Computed values

| Crystal | Space group | System | Theory | Remark | Result | lab value |
|---|---|---|---|---|---|---|
| Cd6TeS3Se2 | Cm, monoclinic | -1% isotropic strain within the (001) plane | r2SCAN | - | calculated smallest valence-to-conduction band gap at the same k-point 0.907 eV | - |
| Al4AsSb3 | I-42m, tetragonal | +2.4% isotropic strain within the (001) plane | PBE0@PBE | - | calculated band gap 1.97 eV | - |
| wurtzite InP | P63mc | -1% biaxial strain in the (11-20) plane | PET-OMat-S+D3(BJ) (machine-learned potential) | - | strain energy 1.857 meV/atom; avg. in-plane stress (+ = tension) -1.181 GPa | - |
| Tl2Ga2SSe3 | P3m1, trigonal | - | PBE+D3(BJ) | - | formation enthalpy -0.33 eV/atom | - |
| RbCuO | I4/mmm | started as I4/mmm | PBEsol | - | average volume per atom 21.4 Å³/atom | volume = 22.04 Å³/atom (diffraction) |
| Rb2K3Cl5 | C2/m, monoclinic | +1.2% isotropic strain within the (010) plane | SevenNet-0 (machine-learned potential) | - | strain energy 0.620 meV/atom; avg. in-plane stress (+ = tension) 0.266 GPa | - |
| SrCaAl2O6 | P4/mmm, tetragonal | +1.5% axial strain in the [001] direction | r2SCAN | - | density of electronic states g(E) within roughly 0.2 eV on either side of the Fermi level 0.613 states/eV per atom | - |
| TiAu3Al8 | C222, orthorhombic | - | PBE | - | density of electronic states g(E) within roughly 0.4 eV on either side of the Fermi level 0.426 states/eV per atom | - |
| InGa2Al2N5 | R3m, rhombohedral | -1.6% isotropic strain within the (11-20) plane | r2SCAN | - | lattice strain perpendicular to the (11-20) planes 1.017 % | - |
| Li2LaBiS4 | C2/m, monoclinic | at the lattice parameters of Li2YBiS4 | vdW-DF | - | calculated smallest valence-to-conduction band gap at the same k-point 2.345 eV | - |
| YScIn2N4 | R-3m, rhombohedral | -3% axial strain in the [11-20] direction | SCAN | - | calculated band gap 2.09 eV | - |
| Na2MgSe2 | Ibam, orthorhombic | -1.2% axial strain in the [001] direction | LDA | doubtful | hole effective mass (harmonic mean over directions) 0.525 m_0 | - |
| Be3HgO4 | Amm2, orthorhombic | - | MACE-MPA-0 (machine-learned potential) | - | min. optical phonon freq. at Γ (imag. as negative) -157.1 cm⁻¹ | - |
| PbAlS2F | P4/mmm, tetragonal | shear strain of +4.5% between the [001] and [100] directions | PBEsol | - | average nearest-neighbor distance 2.303 Å; min. Al–1NN distance 1.876 Å; largest Al–ligand distance in the first coordination shell 1.876 Å | - |
| CdSnO2 | P4/nmm, tetragonal | at 6 GPa | PET-OMat-S (machine-learned potential) | - | average volume per atom 18.7 Å³/atom | - |
| Cd5MgS3Se3 | P3m1, trigonal | - | MACE-MPA-0 (machine-learned potential) | - | elastic modulus C44 12.29 GPa; polycrystalline Poisson's ratio ν (Hill average) 0.358; longitudinal acoustic velocity (polycrystalline average) 3.735 km s⁻¹; speed of sound (shear waves, polycrystal) 1.759 km s⁻¹; elastic-constant Debye temperature TD 194.7 K | - |
| MoGeSi | I4mm | - | PBEsol | - | density of electronic states g(E) within roughly 0.2 eV on either side of the Fermi level 0.127 states/eV per atom | - |
| InAlO3 | R3c, rhombohedral | +0.75% isotropic strain within the (0001) plane | PBEsol | - | lattice strain perpendicular to the (0001) planes -0.544 % | - |
| CoNi3B2 | C2, monoclinic | - | MACE-MPA-0 (machine-learned potential) | - | formation enthalpy -0.27 eV/atom | - |
| LiAsF4 | C2/m, monoclinic | - | PBE+D3(BJ) | - | formation enthalpy -2.20 eV/atom | - |
| RuVO4 | P21/c | - | PBEsol | - | min. Ru–1NN distance 1.969 Å; largest Ru–ligand distance in the first coordination shell 1.999 Å | - |
| MgZnTe2 | Pmc2_1, orthorhombic | - | HSE06@PBE | - | calculated band gap 2.31 eV | - |
| Ca3ZnO4 | R-3m, rhombohedral | - | LDA | without LO-TO splitting | highest-frequency Γ mode without LO–TO splitting 559 cm⁻¹ | - |
| Si2CGe | P3m1, trigonal | +0.5% isotropic strain within the (0001) plane | PBE | - | density of electronic states g(E) within roughly 0.4 eV on either side of the Fermi level 0.219 states/eV per atom | - |